Compound & Space group & System & Functional & Remark & Result & expt. \\
\hline
PbSbS2Br & C2/m & - & PBEsol & - & formation enthalpy -0.55 eV per atom & - \\
trigonal CdHgSTe & P3m1 & (0001) in-plane biaxial strain of +0.8% & PBEsol & - & softest optical mode frequency at q = 0 (negative if unstable) 23.07 1/cm & - \\
trigonal CdSiSb$_{2}$ & P3m1 & - & LDA & - & calculated density 5.379 g/cm^3; average nearest-neighbor distance 2.610 Å; lattice constant a 4.343 Å; lattice constant c 7.259 Å; mean distance between the antimony site and the 4 closest atoms 2.681 Å & - \\
cubic perovskite KTaO$_{3}$ & - & (111) in-plane biaxial strain of +1.6% & PBEsol & - & E$_{strain}$ 7.056 meV/atom; mean in-plane stress (negative in compression) 5.572 GPa & - \\
tetragonal gallium niobium oxide GaNbO$_{4}$ & P$\bar{4}$m2 & - & MACE-MPA-0+D3(BJ) (machine-learned potential) & - & stiffness matrix element C11 341.8 GPa; stiffness matrix element C12 248.5 GPa; stiffness matrix element C13 83.21 GPa; stiffness matrix element C33 245.1 GPa; stiffness matrix element C44 -67.17 GPa & - \\
orthorhombic hafnium titanium oxide HfTiO$_{4}$ & Pmc2$_{1}$ & - & revTPSS & doubtful: it includes the strain energy of another functional's geometry & formation enthalpy -3.10 eV per atom & HfTiO4 (orthorhombic alpha-PbO2 type, disordered, Pbcn): formation enthalpy -3.513 eV/atom (powder, 298 K, oxide-melt solution calorimetry with tabulated oxide enthalpies) \\
8H-ZnS & P63mc & -1.2% biaxial strain in the (0001) plane & PET-OMat-S (machine-learned potential) & - & atomic volume 19.9 A^3/atom & unstrained ZnS (8-layer polytype, P63mc): volume 19.71 Å³/atom (diffraction) \\
perovskite-type Mn$_{4}$C & - & (111) in-plane biaxial strain of -3% & PBE & doubtful & N(E) within ~0.2 eV of E$_{F}$ 0.796 states/eV per atom; spin polarization near the Fermi level 46.42 %; maximum spin magnetic moment on a single atom 3.135 μB; E$_{strain}$ 26.17 meV/atom; mean in-plane stress (negative in compression) -13.76 GPa & - \\
BaSrTi2O6 & Amm2 & - & PBEsol & - & formation enthalpy -3.25 eV per atom & - \\
orthorhombic GeSi$_{3}$ & Pmn2$_{1}$ & +3% biaxial strain parallel to (010), zero out-of-plane strain & Tersoff (force field) & without LO-TO splitting & highest phonon wavenumber at q = 0 (without LO–TO splitting) 487 1/cm & Si0.75Ge0.25 (diamond-type random alloy, Fd-3m): highest zone-centre phonon 502 cm⁻¹ (film, 300 K, Raman scattering) \\
hexagonal diamond Si & - & - & PBEsol & - & arithmetic mean of the Voigt and Reuss shear moduli 59.84 GPa; polycrystalline Young's modulus (Hill) 148.0 GPa; stiffness matrix element C11 184.1 GPa; stiffness matrix element C12 55.54 GPa; stiffness matrix element C13 38.76 GPa & Si (Fd-3m): shear modulus 66.7 GPa (298 K, Voigt-Reuss-Hill average), Young's modulus 170 GPa \\
monoclinic tantalum molybdenum selenide TaMoSe$_{4}$ & P2/m & - & rev-vdW-DF2 & - & calculated density 7.795 g/cm^3; average nearest-neighbor distance 2.574 Å; lattice constant a 5.865 Å; lattice constant b 3.396 Å; lattice constant c 6.342 Å; β (conventional cell) 90.25 deg & - \\
L12 Ti$_{3}$Al & Pm$\bar{3}$m & - & MACE-MPA-0 (machine-learned potential) & - & softest optical mode frequency at q = 0 (negative if unstable) 203.3 1/cm & - \\
hexagonal niobium molybdenum nitride Nb$_{5}$MoN$_{6}$ & P$\bar{6}$m2 & (0001) in-plane biaxial strain of -3% & CHGNet 0.3.0 (machine-learned potential) & - & E$_{strain}$ 17.57 meV/atom; mean in-plane stress (negative in compression) -9.563 GPa & - \\
rhombohedral Tl$_{3}$AsS$_{3}$ & R3m & - & WC & - & calculated lowest direct band-gap energy E$_{dir}$ 0.647 eV & - \\
CrZn2Te3 & Imm2 & - & SevenNet-0 (machine-learned potential) & - & atomic volume 29.9 A^3/atom & - \\
TlGa2AlP4 & Cm & at 1.5 GPa & LAK & - & calculated electronic band gap 1.72 eV & - \\
rhombohedral Sb$_{2}$Te$_{3}$ & R$\bar{3}$m & at p = 2 GPa & r2SCAN+D3(BJ) & - & atomic volume 31.0 A^3/atom & Sb2Te3 (R-3m) at ambient pressure: volume 31.97 Å³/atom (302 K, diffraction) \\
stishovite (SiO2) & P42/mnm & - & WC & - & formation enthalpy -2.85 eV per atom & formation enthalpy -874.4 kJ/mol (stishovite, 298 K) \\
rhombohedral cadmium manganese oxide CdMn$_{3}$O$_{7}$ & R$\bar{3}$ & - & PBE+U & - & total magnetic moment per atom 0.82 μ_B/atom & - \\
orthorhombic lead mercury zinc telluride PbHg$_{2}$ZnTe$_{4}$ & Pmm2 & (001) in-plane biaxial strain of -0.5% & PBE & - & atomic volume 37.9 A^3/atom & - \\
Ti4CrN3 & P63/mmc & - & PET-OMat-S (machine-learned potential) & without LO-TO splitting & highest phonon wavenumber at q = 0 (without LO–TO splitting) 577 1/cm & - \\
trigonal Nb$_{3}$CO$_{2}$ & P$\bar{3}$m1 & - & MACE-MPA-0 (machine-learned potential) & - & softest optical mode frequency at q = 0 (negative if unstable) 68.48 1/cm & - \\
trigonal HfMoS$_{3}$Te & P3m1 & (0001) in-plane biaxial strain of -1% & rev-vdW-DF2 & - & lattice constant a 3.404 Å; lattice constant c 12.56 Å; calculated density 6.562 g/cm^3; average nearest-neighbor distance 2.532 Å; shortest Hf–neighbor distance in the first coordination shell 2.523 Å; longest Hf–neighbour distance in the first coordination sphere 2.540 Å & - \\
trigonal Zn$_{2}$STe & P3m1 & (11$\bar{2}$0) in-plane biaxial strain of -2.25% & PET-OMat-S (machine-learned potential) & - & softest optical mode frequency at q = 0 (negative if unstable) 43.15 1/cm & - \\
VMn2Sn & Fm-3m & - & MACE-MPA-0 (machine-learned potential) & - & bulk modulus K 119 GPa & - \\
wurtzite InAs & P63mc & -1% biaxial strain in the (11-20) plane & LDA & without LO-TO splitting & highest phonon wavenumber at q = 0 (without LO–TO splitting) 223 1/cm & InAs (P63mc): highest zone-centre phonon 217.2 cm⁻¹ (nanostructure, 78 K, Raman scattering) \\
trigonal lead gallium hydride PbGa$_{2}$H$_{2}$ & P$\bar{3}$m1 & - & PET-OMat-S (machine-learned potential) & - & bulk modulus K 40 GPa & - \\
orthorhombic mercury beryllium telluride Hg$_{2}$BeTe$_{3}$ & Imm2 & - & LDA & doubtful: it includes the strain energy of another functional's geometry & formation enthalpy -0.15 eV per atom & - \\
EuTe & Fm-3m & +2% uniaxial strain along [111], other dimensions held & PBEsol & - & total magnetic moment per atom 3.49 μ_B/atom & - \\
tetragonal yttrium scandium indium nitride Y$_{2}$ScInN$_{4}$ & I$\bar{4}$m2 & +4.5% biaxial strain parallel to (001), zero out-of-plane strain & PBE & - & average electron effective mass 0.37 m₀ & - \\
monoclinic W$_{2}$S$_{3}$Se & Cm & (100) in-plane biaxial strain of -1% & PET-OMAD-S+D3(BJ) (machine-learned potential) & - & atomic volume 16.8 A^3/atom & - \\